| crystal | symmetry | system | method | remark | result | measured |
|---|---|---|---|---|---|---|
| CSi5Sn2 | Cmm2, #35 | -3% uniaxial strain along [100] | WC | doubtful | energy relative to the unstrained cell 5.138 meV/atom | - |
| α-CsSnI3 | Pm-3m | +1.6% uniaxial strain along [001] | r²SCAN | - | volume 49.3 Å³ per atom | unstrained CsSnI3 (Pnma): volume = 43.59 Å³/atom (300 K, diffraction) |